First-principles data

Li₂MgVH₆ (R3, #146)
functional: r2SCAN
computed VBM–CBM gap: 2.01 eV

magnesium polonide (MgPo) (P6₃mc, #186)
functional: HSEsol
computed VBM–CBM gap: 1.82 eV

Lu₃Ru₂Ge₃ (Cmcm, #63)
functional: r2SCAN
computed VBM–CBM gap: 0.00 eV

lutetium tellurate (Lu₂TeO₆) (P-31c, #163)
functional: r2SCAN
computed VBM–CBM gap: 3.69 eV

Y₂CoAu (Fm-3m, #225)
functional: PBE
computed VBM–CBM gap: 0.00 eV

Fe₂BTe₄O₁₂ (I2₁2₁2₁, #24)
functional: r2SCAN+U
computed VBM–CBM gap: 1.18 eV

RbAlC₄ (P6₂22, #180)
functional: DD-r2SCANH with spin-orbit coupling
computed VBM–CBM gap: 7.29 eV

Sr₂InTaO₆ (Fm-3m, #225)
functional: HSE06
computed VBM–CBM gap: 5.98 eV
measured: Sr2InTaO6 (P21/c): band gap 3.84 eV (powder, diffuse reflectance)

CuGaSiSe₄ (I-4, #82)
functional: HSE06
computed VBM–CBM gap: 2.69 eV

NaLuO₂ (Fd-3m, #227)
functional: HSE06
computed VBM–CBM gap: 5.72 eV

lanthanum trihydride (LaH₃) (P6₃cm, #185)
functional: GW (G₀W₀@r2SCAN)
computed VBM–CBM gap: 1.75 eV
measured: LaH3 (Fm-3m): optical gap 1.87 eV

BiAlBr₄ (P3₁, #144)
functional: r2SCAN+D4
computed VBM–CBM gap: 1.53 eV

Ba₂TiGe₂ (Ibam, #72)
functional: HSE06
computed VBM–CBM gap: 0.00 eV

rock-salt CaO (Fm-3m)
functional: an optimally tuned hybrid
computed VBM–CBM gap: 6.37 eV
measured: band gap 7.03 eV

PtSnI6 (P42/mcm)
functional: HSE06
computed VBM–CBM gap: 0.00 eV

Ag₃Mg₈Al₃S₁₄ (P2₁, #4)
functional: HSEsol
computed VBM–CBM gap: 3.74 eV

thiospinel Co₂FeS₄, nonmagnetic calculation
functional: PBE
computed VBM–CBM gap: 0.00 eV

Co₂TeO₆ (P312, #149)
functional: r2SCAN+U
computed VBM–CBM gap: 0.70 eV

LiGd₂AuO₆ (P2₁/c, #14)
functional: PBE
computed VBM–CBM gap: 1.79 eV

CeCuSbF (P4/nmm, #129)
functional: r2SCAN
computed VBM–CBM gap: 0.18 eV

tantalum borate (TaBO₄) (I4₁/amd, #141)
functional: r2SCAN
computed VBM–CBM gap: 4.04 eV

Mg₅FeGe₃ (C2/m, #12)
functional: r2SCAN
computed VBM–CBM gap: 0.00 eV

neptunium tetrafluoride (NpF₄) (I422, #97)
functional: TASK
computed VBM–CBM gap: 0.86 eV

NaUVO6 (P3)
functional: HSE06
computed VBM–CBM gap: 3.15 eV